r²SCAN run on Hf3Zn2Ga (P-3m1) finished: formation energy = -0.3 eV/atom
SevenNet-0 (machine-learned potential) run on MgMn4Sn (F-43m) finished: formation energy = 0.2 eV/atom
revTPSS run on Ge1 Nb3 V2 (No. 65) (remark: doubtful: it includes the strain energy of another functional's geometry) finished: formation energy = -0.2 eV/atom
WC run on Bi1 I6 Li2 Na1 (No. 146) finished: formation energy = -1.1 eV/atom
MACE-MPA-0 (machine-learned potential) run on Cs1 K1 Li2 Se2 (No. 99) finished: formation energy = -1.2 eV/atom
SevenNet-l3i5 (machine-learned potential) run on Hg4 Mg2 Se1 Te5 (No. 8) finished: formation energy = -0.4 eV/atom
LDA run on Ge1 Ni4 Si1 (No. 99) finished: formation energy = -0.5 eV/atom
PBEsol run on Li5TlO4 (P2/m) finished: formation energy = -1.6 eV/atom
r2SCAN+SOC run on Mg4La5Y3 (I4/mmm) finished: formation energy = -0.1 eV/atom
MS-PBEl run on HfTe (P-6m2) finished: formation energy = -0.7 eV/atom
LDA run on ilmenite-type MgTiO3 (remark: doubtful: it includes the strain energy of another functional's geometry) finished: formation energy = -3.3 eV/atom; vs measured: formation enthalpy -1572 kJ/mol (powder, 298 K, quoted from thermochemical tables)
rVV10 run on HfPt2Se5Te (Cm) finished: formation energy = -0.6 eV/atom
HSE06 run on stannite Ag2ZnSiS4 finished: formation energy = -0.6 eV/atom
rev-vdW-DF2 run on BaScNi2Si2 (P4mm) finished: formation energy = -0.6 eV/atom
HSE06 run on Nb2Zn (I4/mcm) (remark: doubtful: it includes the strain energy of another functional's geometry) finished: formation energy = 0.0 eV/atom
BLYP run on Ta3PtB4 (Pmmm) (remark: doubtful: it includes the strain energy of another functional's geometry) finished: formation energy = -0.6 eV/atom